## Sr2SnSe5 [P21212]
vdW-DF-cx results
V/N: 26.4 Å3/atom
experimental value: volume = 26.77 Å³/atom (293 K, diffraction)

## Na<sub>2</sub>In<sub>2</sub>GeS<sub>6</sub> [Cc, #9], at the r2SCAN+rVV10 geometry
PBEsol-1/2 results
calculated energy band gap: 3.24 eV
experimental value: band gap = 3.17 eV (powder, 298 K, UV-vis diffuse reflectance)

## BaAl4Se7 [Pc]
r²SCAN0 results
V/N: 26.6 Å3/atom
experimental value: volume = 25.32 Å³/atom (93 K, diffraction)

## sulvanite (Cu<sub>3</sub>VS<sub>4</sub>)
r²SCAN-L results
V/N: 19.6 Å3/atom
experimental value: volume = 19.59 Å³/atom (diffraction)

## LaAu [Pnma]
rev-vdW-DF2 results
formation enthalpy: -0.85 eV per atom

## Na2ZnGe2S6 [Cc]
revPBE results
remark: it relaxed far from the starting structure
calculated direct band gap: 2.23 eV
experimental value: band gap = 3.25 eV

## Ca<sub>12</sub>Al<sub>14</sub>O<sub>33</sub> [I-4, #82]
vdW-DF3-opt2 results
calculated energy band gap: 1.72 eV
experimental value: Ca12Al14O33 (I-43d): optical gap = 5.0 eV (approximate value, undoped insulating)

## perovskite KNiF<sub>3</sub>
revPBE+D3 results
formation enthalpy: -2.15 eV per atom

## NaSc(SeO3)2 [Pnma]
HSEsol results
V/N: 14.0 Å3/atom
experimental value: volume = 14.24 Å³/atom (298 K, diffraction)

## zinc-blende GaP [F-43m, #216]
r²SCAN-L results
formation enthalpy: -0.49 eV per atom
experimental value: formation enthalpy = -102.5 kJ/mol (cubic, 298 K)

## fluorite EuF<sub>2</sub>
LDA results
B<sub>0</sub>: 90 GPa
experimental value: bulk modulus = 64.4 GPa (fluorite, 300 K, adiabatic, ultrasonic pulse)

## cubic perovskite KMnF3 [Pm-3m]
RPBE results
C<sub>33</sub>: 83.4 GPa
C<sub>44</sub>: 23.3 GPa
C<sub>66</sub>: 23.3 GPa
experimental value: C44 = 25.6 GPa (perovskite, single crystal, 298 K, Brillouin light scattering)

## NASICON-type RbTi<sub>2</sub>(PO<sub>4</sub>)<sub>3</sub>
revTPSS results
lattice parameter a: 8.397 Å
unit-cell parameter c: 23.709 Å
experimental value: a = 8.29, c = 23.53 Å (295 K, diffraction)

## γ-Ni<sub>31</sub>Si<sub>12</sub>
r²SCAN+D4 results
effective isotropic shear modulus μ: 78.2 GPa
aggregate Young's modulus: 211 GPa
isotropic Poisson's ratio: 0.347
C<sub>11</sub>: 350 GPa
C<sub>12</sub>: 187 GPa
C<sub>13</sub>: 163 GPa
experimental value: Ni31Si12 (P321): Young's modulus = 177 GPa (average in polycrystalline thin film)

## bixbyite In<sub>2</sub>O<sub>3</sub>
vdW-DF2 results
B<sub>0</sub>: 127 GPa
experimental value: bulk modulus = 184 GPa (powder, synchrotron XRD in diamond anvil cell at room temperature)

## CsYHgSe<sub>3</sub> [Cmcm, #63], at the r2SCAN+rVV10 geometry
G0W0@r²SCAN results
calculated direct band gap: 2.83 eV
experimental value: band gap = 2.54 eV (single crystal, (001) face, single-crystal optical absorption)